First-principles data

WC gives ordered SiS0.5Se1.5 [C2, No. 5] (remark: doubtful: it includes the strain energy of another functional's geometry) a ΔH_f of -0.5 eV per atom.
MACE-MPA-0 (machine-learned potential) predicts that ordered In0.5Al0.5P [R3m, No. 160] (at 8 GPa) has an atomic volume of 22 A^3/atom.
DFT-PBE predicts that Fe3GaO6 [R3] (-0.5% biaxial strain in the (0001) plane) has an atomic volume of 10 A^3/atom.
CHGNet 0.3.0 (machine-learned potential) predicts that Cd2ZnMgO4 [Cmc2_1, No. 36] ((010) plane strained biaxially by -2.4%) has an atomic volume of 14 A^3/atom.
PW91 gives PdNiSi [F-43m, No. 216] a density of states N(E) averaged over approximately E_F ± 0.2 eV of 0.659 states/eV per atom and an average v_F of 4.745 10⁵ m/s.
MACE-MPA-0+D3(BJ) (machine-learned potential) predicts that Zn6S3SeTe2 [P3m1, No. 156] ((0001) plane strained biaxially by +1.6%) has an atomic volume of 23 A^3/atom.
DFT-PBE gives Ni9Pt2Pd [P4/mmm] a density of states N(E) averaged over approximately E_F ± 0.4 eV of 1.510 states/eV per atom, a DOS spin polarization near E_F of -60.10 % and a maximum atom-resolved spin moment of 0.730 Bohr magnetons.
MACE-MPA-0 (machine-learned potential) gives Nb [Im-3m, No. 229] an atomic volume of 18 A^3/atom. Measurements on it find a volume of 18.56 Å³/atom (diffraction).